crystal  space group  system  theory  remark  result  measured
AsSeBr  R3m, No. 160  on the lattice of SbSeBr  DD-r2SCANH  -  calculated band gap 1.47 eV  -
KAg2PO3S  Cm, No. 8  -  r2SCAN+D3(BJ)  doubtful: it includes the strain energy of another functional's geometry  energy of formation -1.43 eV per atom  -
In3AlP2Sb2  Cm, No. 8  -  DFT (r2SCAN)  -  mean distance from the Al site to its 4 nearest neighbours 2.572 Å  -
MgCdHgZnSe4  Pm, No. 6  -  hybrid DFT (HSE06)  -  calculated band gap 1.57 eV  -
NiAu3Al8  Pm-3m, No. 221  -  PET-OMat-S (machine-learned potential)  -  bulk modulus 110 GPa  -
Zr4VWN6  C2/m, No. 12  -  DFT (r2SCAN)  not the ground state  mean distance from V to its 6 nearest neighbours 2.217 Å; mean distance from W to its 6 nearest neighbours 2.264 Å  -
CdAlAsS  R3m, No. 160  on the lattice of CdGaAsS  hybrid DFT (HSE06)  -  calculated smallest direct gap 2.082 eV  -
Sc2ZrGaC  P4/mmm, No. 123  -  MACE-MPA-0 (machine-learned potential)  -  elastic constant C44 83.88 GPa; Poisson's ratio (Hill average) 0.190; longitudinal speed of sound in a polycrystal 6.768 km/s; transverse speed of sound in a polycrystal 4.186 km/s; elastic Debye temperature 525.3 K  -
Zn4SSeTe2  I-42m, No. 121  -  DFT (r2SCAN)  -  lowest optical phonon at the zone centre (negative if imaginary) 66.48 cm⁻¹; mean lattice thermal conductivity at 300 K 10.85 W/(m K); lattice thermal conductivity across the c axis at 300 K 11.18 W/(m K); mean lattice thermal conductivity at 300 K with a single isotope of each element 11.29 W/(m K)  -
chi-WCo3  -  -1% uniaxial strain along [0001]  hybrid DFT (HSE06)  -  net moment 0.63 μB per atom  -
VRh2Ni  P4/mmm, No. 123  -  hybrid DFT (HSE06)  -  bulk modulus 271 GPa  -
IrCu3  Pm-3m, No. 221  -  DFT (LDA)  -  energy of formation 0.12 eV per atom  -
SrAg2Se2  P-3m1, No. 164  -  WC  -  hole mass (harmonic mean over directions) 0.160 m_e  -
CsRbAl2S4  C2, No. 5  -2% uniaxial strain along [010]  N12-SX  -  calculated smallest direct gap 4.594 eV  -
WV3Si3Ge  Pm, No. 6  -  DFT (LDA)  -  calculated band gap 0.00 eV  -
Pd2PtIn3  P-3m1, No. 164  -  HSE12s  -  lowest optical phonon at the zone centre (negative if imaginary) 50.04 cm⁻¹  -
ordered Mg0.5Hg0.5Se  I-42d, No. 122  +1% uniaxial strain along [001]  DFT (PBEsol)  -  energy relative to the unstrained cell 0.211 meV/atom; uniaxial stress, positive in tension 0.250 GPa  -
MoAs2  C2/m, No. 12  +4.5% uniaxial strain along [001]  MACE-MPA-0 (machine-learned potential)  -  volume 17.6 Å³ per atom  unstrained MoAs2 (C2): volume = 16.77 Å³/atom (diffraction)
NiCuSn4  P4/mmm, No. 123  -  AM05  -  bulk modulus 93 GPa  -
ordered Hf0.5Zr0.5O2  Pc, No. 7  +1% biaxial strain in the (001) plane, other dimensions held  hybrid DFT (HSE06)  -  calculated smallest direct gap 5.799 eV  -
ordered Zr0.5Ti0.5Te2  C2/m, No. 12  at 2 GPa  r2SCAN+D3(BJ)  without LO-TO splitting  top optical phonon 261 cm⁻¹  -
SrRuP  P4/nmm, No. 129  -1.6% biaxial strain in the (001) plane  TM  -  volume 23.3 Å³ per atom  -
PbMg3TeSSe2  Cm, No. 8  -  DFT (r2SCAN)  -  highest zone-centre vibration of the computed cell 323.0 cm⁻¹  -
Ge4RuP4  P1, No. 1  +1.5% biaxial strain in the (001) plane  DD-r2SCANH  -  calculated smallest direct gap 1.770 eV  -
MgIn2SiN4  I-42m, No. 121  -  r2SCAN+D3(BJ)-ATM  -  static permittivity 10.1  -
ordered PbS0.2Te0.8  C2/m, No. 12  -  SevenNet-l3i5 (machine-learned potential)  -  lowest optical phonon at the zone centre (negative if imaginary) 12.86 cm⁻¹  -
Cd5S4Te  R3m  -  MACE-MPA-0 (machine-learned potential)  -  bulk modulus 45 GPa  -
Mg2PdO4  Cmmm, No. 65  -  DFT (PBEsol)  -  energy of formation -1.88 eV per atom  -
4H-SnSe2  P63mc, No. 186  -  r2SCAN+rVV10+SOC  -  volume 26.3 Å³ per atom  SnSe2 (P-3m1): volume = 25.64 Å³/atom (diffraction)
InGaPBi  P3m1, No. 156  on the lattice of InGaPSb  DFT (r2SCAN)  without LO-TO splitting  top optical phonon 342 cm⁻¹  -
Cs4BeAs2  R-3m, No. 166  -  r2SCAN+D3(BJ)-ATM  -  static permittivity 8.4  -
TiTaAlC  P-6m2, No. 187  -  DFT (r2SCAN)  -  density of states within about 0.2 eV of the Fermi level 0.349 states/eV per atom; energy relative to the P63mc structure -0.01 meV/atom  -